Computed values

ordered W0.5Mo0.5O3 [Amm2, no. 38] / rVV10 / volume: 12.8 Å³ per atom
Sb2Se3 [Pnma] / PET-OMAD-S+D3(BJ) (machine-learned potential) / volume: 24.6 Å³ per atom [measured: volume 27.09 Å³/atom (diffraction)]
BiSbTe3 [C2/m] / PBE+D3(BJ) / volume: 32.4 Å³ per atom
Sc2O3 [P-3m1, no. 164] / PET-OMat-S+D3(BJ) (machine-learned potential) / volume: 11.0 Å³ per atom [measured: Sc2O3 (Ia-3): volume 11.89 Å³/atom (296 K, diffraction)]